Task: estimate the GGA-PBEsol result for the (110) surface of Ta2GaAl (Pmmm) (7.0 Å film).
Answer: surface energy 1.87 J/m²

Q: What does PBE+D3(BJ) give for CeZrO₂S₂ (R3m)?
A: The volume is 18.1 Å³ per atom.

Q: What does HSE06@PBE give for InAlN₂ (112̄0) (R3m) (film 5.0 angstroms in thickness)?
A: The ionization energy is 5.77 eV.

Q: What does PET-OMat-S (machine-learned potential) give for CoNiSi₂ (010) (Pmn2₁) (film 10.3 angstroms in thickness)?
A: The surface energy is 2.36 J/m².

Task: estimate the GGA-PBE result for rock-salt lanthanum monoselenide (Fm3̄m).
Answer: density of states within about 0.4 eV of the Fermi level 0.515 states/eV per atom

Task: estimate the GGA-PBEsol result for wurtzite aluminum monophosphide (101̄0) (film 13.4 angstroms in thickness).
Answer: mean distance to the nearest neighbour 2.336 Å, distance between the film's outermost nuclei 11.58 Å and shortest distance between two atoms 2.257 Å

Q: What does HSE06@PBE give for WMoS₃Se (Cm)?
A: The calculated band gap is 1.32 eV.

Task: estimate the r2SCAN+rVV10 result for an isolated sheet of molybdomenite (lead(II) selenite) (1L).
Answer: ionization energy 6.18 eV

Task: estimate the MACE-MPA-0 (machine-learned potential) result for Cs2SnI6 (Fm-3m).
Answer: volume 48.2 Å³ per atom
When Cs2SnI6 (Fm-3m) is measured, the volume is 43.67 Å³/atom (293 K, diffraction).

Task: estimate the PET-OMat-S (machine-learned potential) result for ScGaYAlN₄ (Pm).
Answer: bulk modulus 140 GPa

Q: What does GGA-PBEsol give for SnGeSi₄O₁₂ (C2)?
A: The density is 3.366 g/cm³, the mean distance to the nearest neighbour is 1.652 Å, the lattice constant a is 8.878 Å, the lattice constant b is 4.904 Å, the lattice constant c is 11.23 Å and the β of the conventional cell is 90.58 °.

Q: What does r²SCAN give for an isolated sheet of LuTlAsCl (R3m) (number of layers: 2) (remark: doubtful)?
A: The ionization energy is 5.13 eV.